r2SCAN predicts that manganese monotelluride (MnTe) in P63/mmc (external pressure of 6 GPa) has a net magnetization of 0.00 μB per atom. BLYP gives TiMn2 in P63/mmc (remark: doubtful) a net magnetization of 0.00 μB per atom. AM05 predicts that Co6Zn2BN in P4/mmm has a net magnetization of 0.25 μB per atom. RPBE gives Ca2ScMnBi4 in P-4m2 a net magnetization of 0.50 μB per atom. PBEsol gives Heusler Co2FeGe in Fm-3m a net magnetization of 1.36 μB per atom. Experiment gives it a saturation moment per atom of 1.425 μB (full-Heusler). PBE predicts that RbKDy2S4 in C2/m has a net magnetization of 1.25 μB per atom. r2SCAN gives CoZr3O4F6 in Fm-3m a net magnetization of 0.00 μB per atom. rev-vdW-DF2 gives NiSiBr6 in P4/mmm (remark: doubtful) a net magnetization of 0.04 μB per atom.